tetragonal Au2InSb [P4/mmm, no. 123] by PET-MAD-S 1.6 (machine-learned potential) => average volume per atom 23.0 Å³/atom
orthorhombic C4H3F2N [Pbca, no. 61] by rVV10 => average volume per atom 10.0 Å³/atom [measured: volume 10.40 Å³/atom (120 K, diffraction)]
monoclinic AuCu3Pd [C2/c, no. 15] by EAM (force field) => average volume per atom 13.6 Å³/atom
tetragonal CrO6Sn2 [P42/mnm, no. 136] by PET-OMat-S (machine-learned potential) => average volume per atom 11.7 Å³/atom